First-principles data

compound & space group & functional & volume [Å³/atom] & experiment \\
\hline
B2 RuHf & Pm$\bar{3}$m, No. 221 & GGA-PBE & 17 & volume = 16.90 Å³/atom (diffraction) \\
UB$_{4}$ & P4/mbm, No. 127 & GGA-PBEsol & 10 & volume = 9.97 Å³/atom (diffraction) \\
NaI & Fm-3m & r²SCAN+D4 & 33 & volume = 33.90 Å³/atom (diffraction) \\
tetragonal Pb$_{2}$CsBr$_{5}$ & - & BEEF-vdW & 38 & - \\
filled skutterudite Fe$_{4}$PrP$_{12}$ & - & r²SCAN+D4 & 14 & volume = 14.03 Å³/atom (diffraction) \\
orthorhombic CuTe & - & r²SCAN0 & 23 & volume = 21.37 Å³/atom (diffraction) \\
braunite Mn$_{7}$SiO$_{12}$ & - & HSE & 10 & volume = 10.38 Å³/atom (diffraction) \\
B19 PdTi & - & DFT-LDA & 15 & PdTi (Pm-3m): volume = 16.08 Å³/atom (diffraction) \\
TiBi$_{12}$O$_{20}$ & I23, No. 197 & revTPSS & 16 & volume = 16.09 Å³/atom (293 K, diffraction) \\
KYTe$_{2}$O$_{6}$ & Pnma, No. 62 & BLYP & 20 & volume = 17.39 Å³/atom (298 K, diffraction) \\
chalcopyrite CuGaTe2 & I-42d & optB88-vdW & 28 & - \\
1T-PtS$_{2}$ & P$\bar{3}$m1, No. 164 & r²SCAN & 20 & volume = 18.26 Å³/atom (diffraction) \\